We ran PBE+D3(BJ) on trigonal HfTiS4 (No. 164) (+2.4% uniaxial strain along [0001]) and found that its energy relative to the unstrained cell is 1.265 meV/atom and its uniaxial stress, positive in tension is 0.992 GPa.
We ran r2SCAN on monoclinic SnHfSi2O8 (No. 6) (Pm order with 44% unlike pairs) and found that its volume is 10.0 Å³ per atom.
We ran PBE on anti-PbCl2-type rubidium sulphide (remark: doubtful: it includes the strain energy of another functional's geometry) and found that its energy relative to the Fm-3m structure is 28.34 meV/atom.
We ran PBE on cubic TaSTe (No. 216) (on the lattice of ReSTe) and found that its lowest optical phonon at the zone centre (negative if imaginary) is 71.88 cm⁻¹.
We ran PET-OMAD-S (machine-learned potential) on rhombohedral germanium monoselenide (No. 160) and found that its elastic constant C44 is 39.73 GPa, its Poisson's ratio (Hill average) is 0.232, its longitudinal speed of sound in a polycrystal is 3.637 km/s, its transverse speed of sound in a polycrystal is 2.149 km/s and its elastic Debye temperature is 252.9 K.
We ran PBEsol on monoclinic GeCSe4 (No. 12) (at 1.5 GPa) and found that its longest distance from Se to its first shell of neighbours is 2.598 Å and its change in volume is -10.17 %.
When γ-cuprous bromide is calculated with PET-OMAD-S (machine-learned potential) (remark: without LO-TO splitting), the top optical phonon is 142 cm⁻¹. Experimentally, CuBr (F-43m) has a highest zone-centre phonon of 138 cm⁻¹ (single crystal, 80 K, Raman).
When 15R-zinc(II) sulfide (No. 160) is calculated with r2SCAN, the theoretical band gap is 2.75 eV. Experimentally, ZnS (sphalerite, F-43m) has a band gap of 3.7 eV (0 K).
When rhombohedral Co3PtSi4 (No. 146) is calculated with r2SCAN+rVV10, the energy of formation is -0.42 eV per atom.
When Ga4PBi2Sb (I-42m) (+3% uniaxial strain along [001]) is calculated with PBEsol, the lattice constant a is 5.975 Å, the lattice constant c is 12.48 Å, the density is 6.333 g/cm³, the mean distance to the nearest neighbour is 2.519 Å, the shortest distance from P to its first shell of neighbours is 2.407 Å and the longest distance from P to its first shell of neighbours is 2.407 Å.
When orthorhombic Mo3WS8 (No. 44) is calculated with PBE+D3(BJ), the volume is 17.3 Å³ per atom.
We ran Tersoff (force field) on CSi7 (Pm) (-4.5% uniaxial strain along [100], other dimensions held) and found that its energy relative to the unstrained cell is 26.58 meV/atom and its uniaxial stress, positive in tension is -11.43 GPa.
When tetragonal Nb2Se5 (No. 139) is calculated with PBE, the density of states within about 0.2 eV of the Fermi level is 0.548 states/eV per atom.
When tetragonal MgY2Fe2 (No. 127) is calculated with PBE, the net moment is 0.66 μB per atom.
When rock salt niobium(IV) carbide (No. 225) is calculated with PBE, the volume is 11.3 Å³ per atom. In the lab, it shows a volume of 11.16 Å³/atom (diffraction).
We ran PBEsol on CuScO2 (P-6m2) (at 2.5 GPa) and found that its lattice constant a is 3.598 Å, its lattice constant c is 4.226 Å, its density is 4.925 g/cm³, its mean distance to the nearest neighbour is 2.077 Å, its shortest distance from Sc to its first shell of neighbours is 2.077 Å and its longest distance from Sc to its first shell of neighbours is 2.113 Å.
When rhombohedral InScB2S6 (No. 148) is calculated with PBEsol, the hole mass (harmonic mean over directions) is 0.612 m_e.
When CoCuAl6 (P-6m2) is calculated with LDA, the energy of formation is -0.19 eV per atom.
When rhombohedral MgZnSn2O6 (No. 146) (at 6 GPa) is calculated with PBEsol, the volume is 11.0 Å³ per atom.
We ran PBE on rhombohedral ZnCdSn2O6 (No. 146) (+1.2% uniaxial strain along [0001]) and found that its volume is 12.8 Å³ per atom.
We ran PBE on orthorhombic LiAgCl2 (No. 31) and found that its bulk modulus is 24 GPa.
We ran GW (G0W0 from PBE) on tetragonal KNaLi2Se2 (No. 99) (-2% biaxial strain in the (001) plane) and found that its theoretical band gap is 3.62 eV.
We ran PBEsol on orthorhombic Co2Ni5 (No. 71) (-1% uniaxial strain along [100]) and found that its volume is 10.3 Å³ per atom.
We ran PBE+SOC on ω-hafnium and found that its density of states within about 0.2 eV of the Fermi level is 0.850 states/eV per atom.
When a 2D sheet of HfPtS4 is calculated with PBE, the lowest optical phonon at the zone centre (negative if imaginary) is -81.38 cm⁻¹.
We ran BLYP on Ba2AsNbO6 (P4/mmm) and found that its theoretical band gap is 0.00 eV.
We ran PBEsol on a sheet of ZrMo2O8 (+1.6% uniaxial strain in its plane, at right angles to a shortest lattice vector) and found that its ionization potential is 8.81 eV.
When trigonal Co2CuIn (No. 156) (on the lattice of Co2CuAl) is calculated with LAK (remark: doubtful), the spin polarisation near the Fermi level is -30.94 %.
We ran PET-OMat-S (machine-learned potential) on monoclinic NiIn4AuSn4 (No. 5) and found that its volume is 24.4 Å³ per atom.
We ran PBEsol on GeSiO4 (C2) (at 3 GPa) and found that its longest distance from Si to its first shell of neighbours is 1.633 Å and its change in volume is -10.78 %.
When hexagonal LiMg (No. 187) is calculated with PBE, the density of states within about 0.2 eV of the Fermi level is 0.477 states/eV per atom and the mean Fermi velocity is 8.406 10⁵ m/s.
We ran PBEsol on orthorhombic CaZrSi2 (No. 38) and found that its density is 3.988 g/cm³, its mean distance to the nearest neighbour is 2.623 Å, its lattice constant a is 3.726 Å, its lattice constant b is 4.054 Å, its lattice constant c is 10.34 Å and its mean distance from the Ca site to its 5 nearest neighbours is 2.852 Å.